Calculated properties

According to r²SCAN, W substituting for Zr (site 1 of 3) in Zr5Ti3N8 [P4/mmm] (10% W) has a density of states within about 0.4 eV of the Fermi energy of 0.388 states/eV per atom. At the GGA-PBEsol level, an indium-for-magnesium substitution (InMg) in Mg2MoPd9 [P4/mmm] (1 out of 8) shows an energy of substitution of -0.01 eV. At the PBEsol+DMFT level, the Ti3Au4(100) surface [I4/mmm] (d_slab = 5.0 Å) shows a largest lasting magnetic moment of any d shell in the paramagnetic regime of 0.838 Bohr magnetons, a maximum instantaneous local moment of a d shell of 1.809 Bohr magnetons and a quasiparticle mass enhancement of 1.486. At the SevenNet-0 (machine-learned potential) level, the neutral copper interstitial (Cu_i) in In5GaP2Sb4 [Cm] (24-atom supercell, referenced to the pure elements) shows a defect formation enthalpy ΔHf of 0.72 eV. According to GGA-PBEsol, an aluminum-for-iron substitution (AlFe) in Fe2PdNi [I4/mmm] (1 out of 16) has a lattice parameter along the a axis of 3.625 angstrom, a lattice constant c of 7.337 angstrom, an avg. dopant–NN distance (12 neighbors) of 2.598 angstrom and a change in average atomic volume of 0.351 %. At the r²SCAN level, the CoPd4Al5(110) surface [P4/mmm] (d_slab = 6.3 Å) (remark: doubtful) shows a surface formation energy of 1.50 J/m^2. According to r2SCAN+SOC, a neutral missing carbon atom (Va_C) (next to 6 Ta) in Ta5W2VC8 [Cm] (48-atom supercell, referenced to the pure elements) has a defect formation enthalpy ΔHf of 0.61 eV. According to HSE, a neutral Sr-on-Sb antisite in Sr2SbSnAs [P-1] (30-atom cell) has a calculated largest energy gap near the Fermi level of 0.508 eV and a calculated HOMO-LUMO energy gap ΔEHL of 0.000 eV. According to rMS-RPBEl, a hafnium-for-vanadium substitution (Hf_V) in V2PtSi2 [P4/mbm] (1 out of 12) has a density of states within about 0.4 eV of the Fermi energy of 0.668 states/eV per atom. At the r²SCAN level, Sn2NiF6 [P-3] shows an electron effective mass m* of 2.12 m0. At the HSE level, a neutral missing zinc atom (VZn) (site 2 of 2) in Hg2Zn2Se3Te [R3m] (32-atom supercell) (remark: doubtful: the moment doesn't fit the electron count, so bands are partly filled on this k-mesh) shows a calculated largest energy gap near the Fermi level of 0.399 eV, a calculated HOMO-LUMO energy gap ΔEHL of 0.000 eV, a total spin magnetic moment of the cell of 1 Bohr magnetons and a highest spin moment of any atom of 0.225 Bohr magnetons. At the HSE level, Y3Co2Sn3 [P-1] shows a density of states within about 0.4 eV of the Fermi energy of 0.432 states/eV per atom. According to SCAN+rVV10, the (010) surface of CsLiCdO2 [P-1] (22.5 Å film) (remark: doubtful: it includes the strain energy of another functional's geometry) has a surface formation energy of 0.69 J/m^2. According to r2SCAN+D4, the BaS3(010) surface [Aea2] (d_slab = 8.6 Å) has a calculated E_gap of 1.84 eV. As measured, BaS3 (P-421m) has a band gap of 2.51 eV (nanostructure, diffuse reflectance). At the GGA-PBEsol level, the Zr6NbRh5(001) surface [Immm] (d_slab = 6.9 Å) shows a density of states within about 0.2 eV of the Fermi energy of 0.945 states/eV per atom. According to TM, Sc6As4SeS [C2] has a density of states within about 0.4 eV of the Fermi energy of 0.329 states/eV per atom. According to PET-MAD-S 1.6 (machine-learned potential), a neutral missing sulfur atom (VS) (site 1 of 3) in Cd4Hg2S5Te [C222] (24-atom supercell, referenced to the pure elements) has a defect formation enthalpy ΔHf of 1.78 eV. According to GGA-PBEsol, neutral cadmium on the zinc site (CdZn) (site 6 of 7) in CdZn7S6Se2 [P3m1] (48-atom supercell, referenced to the pure elements) has a defect formation enthalpy ΔHf of 0.53 eV. According to r2SCAN+SOC, the (10-10) surface of Fe5Si [P-3m1] (6.8 Å film) has a density of states within about 0.2 eV of the Fermi energy of 0.600 states/eV per atom, a highest spin moment of any atom of 2.831 Bohr magnetons and a maximum on-site orbital magnetic moment (absolute value) of 0.049 Bohr magnetons. At the HSE level, As substituting for S (next to 1 Cu, 1 Hf and 2 Sc) in ScCuHfS4 [Imma] (1 in 16) (remark: doubtful: it includes the strain energy of another functional's geometry) shows an energy of substitution of 3.10 eV. According to TM, a neutral Sb-on-In antisite (site 3 of 5) in In5Ga2As2Sb5 [R3m] (42-atom cell) has a density of states within about 0.4 eV of the Fermi energy of 0.111 states/eV per atom. At the DFT-LDA level, Li2UN2 [P-3m1] shows a calculated E_gap of 0.00 eV. According to r2SCAN+rVV10, the CoCu(11-20) surface [R-3m] (d_slab = 6.2 Å) has a surface formation energy of 2.50 J/m^2. According to WC, a slab model of the (110) surface of Ca3Pd2Au (thickness ≈ 7 Å) has a density of states within about 0.2 eV of the Fermi energy of 0.311 states/eV per atom.